1. tellurium monoxide (P1): r²SCAN+rVV10 magnetic moment 0.00 μB/atom
2. RuYSiO₆ (P3̄1c): HSE06 theoretical least direct gap 2.66 eV
3. Fe2VGe (Fm-3m): r²SCAN magnetic moment 0.00 μB/atom
4. CsPaSe₃ (cesium protactinium selenide) (Pm3̄m): HSEsol formation energy -1.58 eV/atom
5. La3CrTiN6 (Cm): r²SCAN volume 14.2 Å³/atom
6. copper metasilicate (Pnma): HSE06 theoretical least direct gap 4.14 eV [experimental value: CuSiO3 (dehydrated dioptase, R-3): band gap 3.52 eV (powder, 300 K, UV-VIS reflectance)]
7. LiAg₂F₆ (lithium silver fluoride) (P3): r²SCAN formation energy -1.65 eV/atom
8. SrBiNbO5 (P21/c): r²SCAN+rVV10 theoretical band gap 2.74 eV
9. Ag2ZnSiS4 (Pc): the RPA on formation and cohesion (on r²SCAN's orbitals) cohesive energy by the RPA 3.37 eV per atom, formation energy by the RPA -0.62 eV per atom
10. intermetallic Fe₃Pd₂Pt (Cmmm): r²SCAN magnetic moment 1.77 μB/atom
11. CoMnO3(OH) (Pm): r²SCAN+rVV10 density 5.44 g/cm³, energy above competing phases 23 meV/atom, cohesive energy 4.77 eV/atom
12. Zn₂GeN₂ (P2₁): r²SCAN formation energy -0.21 eV/atom
13. Co₂LiO₄ spinel: r²SCAN magnetic moment 0.14 μB/atom
14. intermetallic SrGa₂Sn₃ (P4₂/mmc): r²SCAN volume 29.3 Å³/atom
15. Zn₁₁Cr₄TiN₁₆ (zinc chromium titanium nitride) (P4̄), double counting: following, bands: pbesol, kelvin: 600: PBEsol+DMFT at 600 K, paramagnetic paramagnet's gap by DMFT 0.0 eV, mass enhancement by DMFT 1.30, electronic heat capacity coefficient γ by DMFT, per formula unit 43.5 mJ/(mol K²), paramagnet's largest lasting local moment along one axis by DMFT 0.40 μB, largest instantaneous local moment along one axis by DMFT 1.80 μB
16. RhSbTe₂S (Pnma): vdW-DF3-opt2 formation energy -0.28 eV/atom
17. intermetallic Cs₂Ba₃Bi₄ (Pnma), (0 0 1)-oriented surface: r²SCAN+rVV10 ionization potential 2.35 eV
18. BaYCuO₃ (barium yttrium copper oxide) (Pnma): r²SCAN theoretical least direct gap 3.22 eV
19. LaCo9Si4 (I4/mcm), (001) surface: PBEsol surface energy 2.45 J/m2
20. MnFe8 (I4/mmm): r²SCAN+DMFT at 600 K with a fixed double counting magnetic ions' share of the states at the poorer edge of the gap by DMFT, taken as 0 if there is no gap or a wide band sets it 0.00 %, mean lasting moment of the Mn atoms by DMFT 2.38 μB
21. RbZnSb (rubidium zinc antimonide) (P6̄m2): G0W0 with spin-orbit coupling theoretical band gap 1.09 eV
22. AgMg2(PO4)2 (I4cm): r²SCAN bulk modulus 76 GPa
23. IrRhPtBiO₆ (P2/m): r²SCAN magnetic moment 0.00 μB/atom
24. magnesium ferrite (I4̄3d): r²SCAN density 2.86 g/cm³, energy above competing phases 235 meV/atom, cohesive energy 5.05 eV/atom [experimental value: MgFe2O4 (spinel, Fd-3m): density 4.523 g/cm³ (X-ray density from JCPDS card)]